When zinc-blende BN ([110], [001] shear strain component = +4.5%) is calculated with PBEsol+D3, the energy relative to the unstrained cell is 17.30 meV/atom and the shear stress is 20.91 GPa.
We ran OFR2 on NiPd5 (No. 123) and found that its density of states within about 0.2 eV of the Fermi level is 1.454 states/eV per atom, its spin polarisation near the Fermi level is -38.47 % and its largest spin moment on one atom is 0.951 μB.
We ran hybrid DFT (HSE06) on CNbRu (No. 156) and found that its calculated band gap is 0.00 eV.
When cubic BaO3Zr ([110], [001] shear strain component = +4.5%) is calculated with HISS+SOC, the calculated band gap is 5.24 eV. As measured, unstrained BaO3Zr (cubic perovskite, Pm-3m) has a band gap of 4.8 eV (powder, UV-visible spectroscopy).
We ran r2SCAN+rVV10 on Ag2KRbSe2 (No. 99) and found that its mean electron effective mass is 0.18 electron masses.
When AgCMnSc2 (No. 123) ([001] axis strained uniaxially by +0.5%) is calculated with r2SCAN+rVV10, the density of states within about 0.4 eV of the Fermi level is 0.475 states/eV per atom and the largest spin moment on one atom is 3.108 μB.
We ran DFT (r2SCAN) on ScPtCuIn (F-43m) (on the lattice of ScPtPdIn) and found that its mean distance to the nearest neighbour is 2.830 Å and its mean distance from the Cu site to its 8 nearest neighbours is 2.830 Å.
When BeZnS2 (P-4m2) (at 1.5 GPa) is calculated with GW (G0W0@PBE), the calculated smallest direct gap is 4.385 eV.
We ran DFT (r2SCAN) on Se5Sn4 (No. 87) (cell parameters taken from Sn4S5) (remark: without LO-TO splitting) and found that its highest zone-center phonon frequency is 168 cm⁻¹.
We ran HSE03+SOC on BaGaZn (No. 44) (cell parameters taken from SrZnGa) and found that its calculated band gap is 0.00 eV.
When GeRh3Y2 (No. 166) is calculated with OFR2, the density of states within about 0.2 eV of the Fermi level is 0.549 states/eV per atom.
We ran PET-OMat-S (machine-learned potential) on ordered CdS0.8Se0.2 (No. 8) ([010] axis strained uniaxially by +1.5%) and found that its energy relative to the unstrained cell is 0.941 meV/atom and its uniaxial stress, positive in tension is 0.723 GPa.
When Al3InP2AsSb (P1) is calculated with GFN1-xTB (tight binding), the volume is 22.7 Å³ per atom.
When C5Si4Ta (No. 8) is calculated with DFT (r2SCAN) (remark: doubtful: it includes the strain energy of another functional's geometry), the formation energy is 0.62 eV per atom.
When Al2AsInPSb (No. 5) is calculated with DFT-PBEsol, the longitudinal speed of sound in a polycrystal is 4.965 km/s, the transverse speed of sound in a polycrystal is 2.713 km/s and the elastic Debye temperature is 306.1 K.
We ran HSE06+BSE on Ba2Cl6Sr (No. 189) ([1-100], [0001] shear strain component = +3%) and found that its refractive index at 589 nm with excitons is 1.963.
We ran DFT-PBEsol on AgCu2I4 (No. 82) and found that its density of states within about 0.2 eV of the Fermi level is 0.710 states/eV per atom, its shear modulus (Hill average) is 8.93 GPa, its Young's modulus (Hill average) is 23.51 GPa, its elastic constant C11 is 27.36 GPa, its elastic constant C12 is 16.60 GPa and its elastic constant C13 is 18.47 GPa.
We ran DFT-PBEsol on AuGaZr (No. 12) and found that its formation energy is -0.63 eV per atom.
We ran hybrid DFT (HSE06) on Al2Fe3Ti (No. 123) (remark: doubtful) and found that its formation energy is -0.02 eV per atom.
When Hf3O (No. 167) is calculated with rev-vdW-DF2, the volume is 17.1 Å³ per atom.
We ran DFT (r2SCAN) on CdMgSe2Te2Zn2 (No. 5) and found that its static dielectric constant is 9.5.
We ran DFT-PBEsol on chalcopyrite AlCuTe2 and found that its volume is 26.9 Å³ per atom.
We ran hybrid DFT (HSE06) on La2MgO6Sn (No. 148) (ε = +2.4% along [0001], all other strain components zero) and found that its calculated smallest direct gap is 6.047 eV, its energy relative to the unstrained cell is 5.308 meV/atom and its uniaxial stress, positive in tension is 5.364 GPa.
When ordered Ba0.75Ca0.25 (No. 225) is calculated with rMS-RPBEl (remark: doubtful), the mean Fermi velocity is 1.899 10⁵ m/s.
When Hg3Se2SnTe2 (No. 42) (cell parameters taken from SnPb3Se2Te2) is calculated with DFT (r2SCAN), the mean distance to the nearest neighbour is 2.737 Å and the mean distance from the Hg site to its 6 nearest neighbours is 3.253 Å.
We ran DFT-PBEsol on MoWRh6 (P-6m2) and found that its calculated band gap is 0.00 eV.
When Au3CaSc2 (No. 123) is calculated with DFT-PBEsol, the volume is 20.2 Å³ per atom.
We ran DFT-PBEsol on BaCaCu (No. 107) and found that its resistivity times mean free path, ρλ (mean over directions) is 16.42 10⁻¹⁶ Ω m², its resistivity times mean free path, ρλ (in the basal plane) is 15.51 10⁻¹⁶ Ω m², its resistivity times mean free path, ρλ (along c) is 18.58 10⁻¹⁶ Ω m², its Poisson's ratio (Hill average) is 0.258, its longitudinal speed of sound in a polycrystal is 3.009 km/s and its transverse speed of sound in a polycrystal is 1.718 km/s.
We ran hybrid DFT (HSE06) on As4Ba4CdZn (No. 8) and found that its calculated band gap is 1.06 eV.
We ran TM on Al2GaTi3 (No. 65) and found that its density of states within about 0.2 eV of the Fermi level is 0.801 states/eV per atom.
We ran DFT-PBEsol on KNaIn2I2Br2 (P2/m) and found that its volume is 36.2 Å³ per atom.
When InLu2S3Sc6 (No. 12) is calculated with DFT-PBEsol (remark: without LO-TO splitting), the highest zone-center phonon frequency is 375 cm⁻¹.